Formula, Symmetry, Case, Theory, Computed minimum direct band gap [eV], lab value
AlAs4BGa2, "Cm, #8", "(010) slab, film 9.6 angstroms in thickness", HISS, 1.824, -
O4Sr5, "I4/m, #87", "(001) slab, film 10.4 angstroms in thickness", HISS+SOC, 0.790, -
Cu2SSe3SiZn, "Cm, #8", "(010) slab, film 7.7 angstroms in thickness", HSEsol, 2.283, -
LaO4Sb, "I41/a, #88", "(001) slab, film 11.6 angstroms in thickness", DFT-HSE06, 4.597, -
HgInPSe, "R3m, #160", "(11-20) slab, film 6.3 angstroms in thickness", DFT-HSE06, 1.721, -
O6ThTiZr, "Cm, #8", "(010) slab, film 5.8 angstroms in thickness", DFT-PBEsol, 3.233, -
AsNaS2, "C2/c, #15", "(001) slab, film 8.2 angstroms in thickness", HSE12, 2.114, bulk AsNaS2 (P21/c): band gap = 2.23 eV
BiCa4ITe2, "I4/mmm, #139", "(100) slab, film 12.7 angstroms in thickness", DFT-r2SCAN, 1.556, -
Hg2S3SeZn2, "Cm, #8", -, DFT-HSE06, 1.374, -
GeO6Ti2, "C2/c, #15", "(110) slab, film 7.7 angstroms in thickness", SG4, 3.724, -
Cd3HgSeTe3, "Cm, #8", -, r2SCAN+rVV10, 0.406, -
Y2NiZnO6, R-3, "(11-20) surface, 8.1 Å film", DFT-r2SCAN, 0.704, -
Bi3S4Sb3Te5, "P1, #1", -, SCAN, 0.685, -
InScSe3Zn, "P21/m, #11", "(001) slab, film 9.7 angstroms in thickness", DFT-HSE06, 2.232, -
AlSbTeZn, "R3m, #160", -, DFT-PBEsol, 1.116, -
InSSb3Te5, "Cm, #8", "atomically thin sheet, 2-layer-thick film", vdW-DF3-opt2, 0.531, -
LiPSr, "P-6m2, #187", "(11-20) slab, film 8.5 angstroms in thickness", DFT-r2SCAN, 0.749, -
Br4Cl2NiRb2, "I4/mmm, #139", "(101) slab, film 11.6 angstroms in thickness", DFT-HSE06, 1.269, -
Cd4HgS4Se, Imm2, "(010) surface, 4.2 Å film", DFT-HSE06, 2.506, -
RbK2Bi, P-6m2, "(11-20) surface, 6.2 Å film", DFT-HSE06, 0.377, -
LaAuO, R-3m, "(11-20) surface, 4.1 Å film", vdW-DF2, 1.294, -
Rb2CaCl2I2, I4/mmm, "(100) surface, 5.3 Å film", HSEsol, 4.993, -
Cl2F2Fr2Hg, "I4/mmm, #139", "(100) slab, film 12.4 angstroms in thickness", DFT-r2SCAN, 2.842, -
H3NaO2, "Pbca, #61", "atomically thin sheet, 1L", HSE06+D3, 5.841, -